Calculated properties

crystal, space group, system, experiment, functional, remark, result
Ga4PAs3, Pm, -, -, DFT (PBEsol), -, unit-cell edge length a 6.508 Å; unit-cell edge length b 3.950 Å; cell length c 6.838 Å; theoretical density 5.050 g cm⁻³; nearest-neighbor distance averaged over all atoms 2.403 Å; interaxial angle β in the conventional cell 90.00 degrees
wurtzite CdSe, P63mc, -, electron mass 0.13 m_e (at Γ), DFT (PBEsol), -, effective mass of electrons 0.05 mₑ
luzonite-type Ga3InN4, -, -, -, revPBE, -, νH 0.268; Vickers hardness HV from an empirical formula 12.00 GPa; longitudinal sound speed in the polycrystalline material 6.477 km/s; aggregate shear-wave velocity VS 3.645 km/s; ΘD (elastic) 511.1 K
ScInAl2N4, Aem2, -, -, DFT (PBEsol), -, heat of formation -1.15 eV per atom
δ-WN, P-6m2, +5.4% shear strain between [11-20] and [0001], -, PET-OMAD-S (machine-learned potential), -, E_strain 6.826 meV/atom; shear stress 3.906 GPa
TaVN2, P-6m2, -1.2% biaxial strain in the (10-10) plane, -, PET-MAD-S 1.6 (machine-learned potential), -, E_strain 6.525 meV/atom; mean in-plane stress σ∥ (positive = tensile) -8.966 GPa
In2BN3, P3m1, -, -, LAK, -, mean atomic volume 12.9 Å3/atom
HgZn2S3, P63mc, -, -, PBE+D3, -, effective mass of electrons 0.13 mₑ
TiSe2O6, P21/c, +1.6% biaxial strain in the (001) plane, unstrained TiSe2O6 (P21/c): volume 13.75 Å³/atom (diffraction), DFT (PBEsol), -, mean atomic volume 14.3 Å3/atom
Al4TeSe2S, P3m1, "+1.6% uniaxial strain along [1-100], other dimensions held", -, PBE+D3(BJ), -, hole effective mass mh* harmonically averaged over directions 0.313 mₑ; E_strain 1.739 meV/atom; tension-positive uniaxial stress 1.410 GPa
rock-salt ZnTe, Fm-3m, -, "ZnTe (zincblende, F-43m): bulk modulus 51 GPa", DFT-LDA, -, bulk modulus B0 69 GPa
Fe2CoNi, P4mm, -, -, DFT (PBEsol), -, mean atomic volume 11.0 Å3/atom
Hf2ZrWC4, C2/m, -, -, r2SCAN meta-GGA, -, unit-cell edge length a 10.73 Å; unit-cell edge length b 3.230 Å; cell length c 5.590 Å; theoretical density 11.84 g cm⁻³; nearest-neighbor distance averaged over all atoms 2.250 Å; interaxial angle β in the conventional cell 100.1 degrees
ThAl, Cmcm, -, -, DFT (PBEsol), -, mean atomic volume 25.9 Å3/atom
TaNbO5, C2/m, at 6 GPa, -, DFT (PBEsol), -, mean atomic volume 13.4 Å3/atom
LiBO2 (lithium metaborate), P21/c, at 4 GPa, -, DFT (PBEsol), doubtful, hole effective mass mh* harmonically averaged over directions 1.977 mₑ